Computed values

When Sr6CN2Te (space group P4/mmm, #123) is calculated with PBEsol0, the calculated band gap is 1.30 eV.

When Cu2PbGeSe4 (space group I-4, #82) is calculated with DFT-PBE, the lattice constant a is 5.894 Å, the lattice constant c is 12.07 Å, the density is 5.726 g/cm³ and the mean distance to the nearest neighbour is 2.524 Å.

When Mn3Ru3Ge2 (space group Amm2, #38) (at the lattice parameters of Mn3Co3Ge2) is calculated with vdW-DF-cx, the density of states within about 0.2 eV of the Fermi level is 1.021 states/eV per atom, the spin polarisation near the Fermi level is 17.82 % and the largest spin moment on one atom is 1.936 μB.

We ran SevenNet-0 (machine-learned potential) on Pt2AuAg (space group Pmm2, #25) and found that its formation energy is -0.01 eV/atom.

When LaIr3 (space group R-3m, #166) (at 12 GPa) is calculated with DFT-PBE, the density of states within about 0.4 eV of the Fermi level is 0.841 states/eV per atom.

We ran vdW-DF-C09 on TiSi3O8 (space group C2/m, #12) (at the lattice parameters of GeSi3O8) and found that its hole mass (harmonic mean over directions) is 1.357 m_e.

When Zr3Si3N8 (space group Imm2, #44) is calculated with HSE06@PBE, the calculated smallest direct gap is 2.487 eV.

We ran DFT-PBEsol on rock salt PbSe ((110) in-plane biaxial strain of +0.8%) and found that its energy relative to the unstrained cell is 0.953 meV/atom and its mean in-plane stress, positive in tension is 0.799 GPa.

We ran MACE-MPA-0 (machine-learned potential) on YVAs2 (space group P4/mmm, #123) ((001) in-plane biaxial strain of -1.5%) and found that its volume is 20.4 Å³/atom.

We ran DFT-PBE on Mg8S4Se3Te (space group P3m1, #156) ((0001) in-plane biaxial strain of +1.5%) and found that its strain normal to the (0001) plane is -1.150 %.

When a 2D slab of HfSe2 is calculated with LAK, the calculated band gap is 1.32 eV.

When Nb2O5 (space group P2/m, #10) is calculated with DFT-PBE (remark: doubtful: it includes the strain energy of another functional's geometry), the energy relative to the I4/mmm structure is -81.05 meV/atom.

When AlBN2 (space group Amm2, #38) is calculated with DFT (LDA) (remark: doubtful: it includes the strain energy of another functional's geometry), the formation energy is -1.08 eV/atom.

When NaCuI2 (space group R-3m) is calculated with DFT (LDA), the hole mass (harmonic mean over directions) is 0.879 m_e.

We ran PBE+D3(BJ) on demicheleite-(Cl) (BiSCl) ((001) in-plane biaxial strain of +0.5%) and found that its volume is 25.3 Å³/atom. As measured, unstrained BiSCl (Pnma) has a volume of 25.33 Å³/atom (diffraction).

When La7Ni3 (space group P63mc, #186) ((10-10) in-plane biaxial strain of -1%) is calculated with WC, the density of states within about 0.4 eV of the Fermi level is 1.158 states/eV per atom.

When Cr3Ge (space group Pm-3n) (+2% biaxial strain in the (001) plane) is calculated with DFT-PBE, the density is 7.660 g/cm³, the mean distance to the nearest neighbour is 2.367 Å, the shortest distance from Cr to its first shell of neighbours is 2.266 Å, the longest distance from Cr to its first shell of neighbours is 2.852 Å and the strain normal to the (001) plane is -1.150 %. Experimentally, unstrained Cr3Ge (cubic, Pm-3n) has a density of 7.68 g/cm³ (theoretical).

When Hf3WFe8 (space group P3m1, #156) is calculated with PET-OMat-S (machine-learned potential), the elastic constant C44 is 62.01 GPa, the Poisson's ratio (Hill average) is 0.269, the longitudinal speed of sound in a polycrystal is 4.206 km/s, the transverse speed of sound in a polycrystal is 2.364 km/s and the elastic Debye temperature is 329.6 K.

When Mo4AlS8 (space group F-43m) (+1.5% biaxial strain in the (001) plane, other dimensions held) is calculated with DFT (LDA) (remark: doubtful: the average over energy may be far from the value at the Fermi level itself, and can even change the other way), the density of states within about 0.4 eV of the Fermi level is 0.374 states/eV per atom.

We ran DFT-PBEsol on ZnSnO2 (space group Pm) (remark: doubtful) and found that its static dielectric constant is 15.9.

When NiAs-type SnCu (-3% strain applied along the [0001] axis) is calculated with r2SCAN+SOC, the volume is 18.3 Å³/atom. When unstrained SnCu (P63/mmc) is measured, the volume is 19.33 Å³/atom (diffraction).

We ran DFT-PBE on a 2D slab of ordered InSe0.5S0.5 (in-plane strain: +1%, biaxial) and found that its lowest optical phonon at the zone centre (negative if imaginary) is 39.75 cm⁻¹.

When ordered Sc0.5In0.5N (space group P3m1, #156) (at the lattice parameters of ScGaN2) is calculated with GW (G0W0@PBE), the calculated band gap is 2.65 eV.

We ran MACE-MPA-0 (machine-learned potential) on Zr2NbAl9 (space group C2/m, #12) and found that its volume is 16.5 Å³/atom.